First-principles data

With LDA, we obtain for Zr2NiZnAl2 in C2/m a DOS within ~0.2 eV of EF of 0.743 states/eV per atom.

Calculations on antifluorite rubidium sulphide in Fm-3m with PBEsol yield a lowest zone-center optical phonon frequency (negative if imaginary) of 82.30 1/cm, an average high-frequency dielectric constant of 3.267, a polarization-averaged long-wavelength refractive index of 1.808 and an optical anisotropy Δn (ne − no) of 0.000.

With LDA, we obtain for SnPtS4 in P-3m1 a calculated min. direct gap of 1.183 eV.

Calculations on BaSrSb4O12 in P2/m (biaxial ε∥ = -0.75%, (001) plane) with PBE yield an effective mass of electrons of 0.42 m₀.

With LDA, we obtain for In4NSb3 in P-4m2 a calculated band gap Eg of 0.0 eV.

With optB88-vdW, we obtain for ordered WSe1.5Te0.5 in P3m1 a direction-averaged hole mass mh (harmonic mean) of 0.992 m₀.

Calculations on tetragonal zirconium oxide (biaxial ε∥ = +3.6%, (001) plane) with vdW-DF yield an atomic volume of 13 Å^3/atom. Measurements on unstrained ZrO2 (P42/nmc) find a volume of 11.16 Å³/atom (diffraction).

Calculations on La2ScAlO6 in R-3 (+1.6% biaxial strain in the (0001) plane, other dimensions held) with PBE yield an avg. NN distance rNN of 2.073 Å, a smallest first-neighbour distance of oxygen of 1.961 Å and a longest O–neighbour distance in the first coordination sphere of 2.118 Å.

With MACE-MPA-0 (machine-learned potential), we obtain for Ca3BiPAs2 in P-6m2 (remark: without LO-TO splitting) a top zone-centre optical mode of 279 1/cm.

With r2SCAN, we obtain for SiGe in Imm2 (+1% biaxial strain in the (010) plane) an effective mass of electrons of 0.26 m₀.

Calculations on ordered GaP0.75As0.25 in Amm2 with GFN1-xTB (tight binding) yield a Debye characteristic temperature from elastic data of 345.9 K.

Calculations on Ru (ruthenium metal) (+2% biaxial strain in (0001), no Poisson relaxation) with PBEsol yield a DOS within ~0.2 eV of EF of 0.834 states/eV per atom, an average Fermi velocity of 6.288 10⁵ m/s, a strain energy of 25.08 meV/atom and an average of the two in-plane principal stresses (tension taken as positive) of 14.66 GPa.